Calculated properties

1T-zirconium diselenide (space group P3̄m1, trigonal)
functional: RPBE
remark: it relaxed far from the starting structure
theoretical band gap: 0.60 eV
observed: band gap 1.2 eV (1T)

anatase titania
functional: r2SCAN meta-GGA
remark: the highest of several in any direction
LO phonon at Γ: 858 cm⁻¹

Pt₃Ta (space group P2₁/m, monoclinic)
functional: revTPSS
lattice constant a: 4.868 Å
lattice constant b: 5.534 Å
lattice constant c: 9.272 Å
cell angle β: 100.63 degrees

NaCl-type sodium bromide
functional: B3LYP
isotropic shear modulus: 11.4 GPa
isotropic Young's modulus: 28.6 GPa
isotropic Poisson's ratio: 0.253
elastic constant C11: 36.4 GPa
elastic constant C12: 10.7 GPa
elastic constant C13: 10.7 GPa
observed: shear modulus 11 GPa (cubic, 293 K, polycrystal average from single-crystal data), Young's modulus 29.26 GPa (NaCl structure, polycrystal, 298 K, Voigt-Reuss-Hill average of single-crystal constants, from single-crystal elastic constants), Poisson's ratio 0.254 (rock salt, 300 K, Hill average of single-crystal elastic constants, ultrasonic pulse), C11 38.7 GPa (rock-salt, single crystal, 293 K), C12 10.01 GPa (300 K)

potassium triborate (space group P2₁/c, monoclinic)
functional: LAK
lattice constant a: 9.246 Å
lattice constant b: 6.640 Å
lattice constant c: 21.072 Å
cell angle β: 94.65 degrees

tetragonal BiOCl (space group P4/nmm)
functional: MS2
volume: 19.0 Å³/atom
observed: volume 18.59 Å³/atom (diffraction)

rutile zinc difluoride
functional: r2SCAN meta-GGA
elastic constant C33: 206 GPa
elastic constant C44: 37.7 GPa
elastic constant C66: 85.8 GPa
observed: C33 192.2 GPa, C44 39.5 GPa, C66 80.7 GPa

spinel ZnFe2O4 (space group Fd-3m)
functional: BEEF-vdW
spin moment of Fe: 3.73 μB
spin moment of O: 0.09 μB
observed: ordered moment 4 μB (for Fe, 4.2 K)

berndtite (tin(IV) sulfide) (space group P3̄m1, trigonal)
functional: PBE+D3, under hydrostatic pressure
bulk modulus: 26 GPa
observed: bulk modulus 29 GPa (berndtite, single crystal, linear P-V fit to 5 GPa, static compression)

wurtzite GaN (space group P63mc), on the r2SCAN structure
functional: DFT (PBEsol)
remark: on the structure from r²SCAN
electronic permittivity: 5.90
observed: electronic permittivity 5.35 (hexagonal, 298 K)

sodium metaborate (space group R3̄c, rhombohedral)
functional: AM05
volume: 11.2 Å³/atom
observed: volume 11.08 Å³/atom (diffraction)

Bi₇O₅F₁₁ (space group C2, monoclinic)
functional: B3LYP
remark: it relaxed far from the starting structure
lattice constant a: 13.688 Å
lattice constant b: 5.701 Å
lattice constant c: 9.316 Å
cell angle β: 96.25 degrees
observed: a = 13.524, b = 5.529, c = 9.189 Å (293 K, powder X-ray diffraction, on the paper's own axes)

L12 uranium trialuminide
functional: vdW-DF3-opt2
remark: in its own antiferromagnetic order
net magnetic moment: 0.00 μB/atom

L12 YPd3 (space group Pm-3m)
functional: vdW-DF2
net magnetic moment: 0.00 μB/atom

CuCsS₆ (space group P1̄, triclinic)
functional: BLYP
remark: it relaxed far from the starting structure
lattice constant a: 8.186 Å
lattice constant b: 17.149 Å
lattice constant c: 11.618 Å
cell angle α: 79.39 degrees
cell angle β: 82.35 degrees
cell angle γ: 81.58 degrees

zinc blende gallium(III) arsenide
functional: r2SCAN+rVV10
volume: 22.5 Å³/atom
observed: volume 22.59 Å³/atom (diffraction)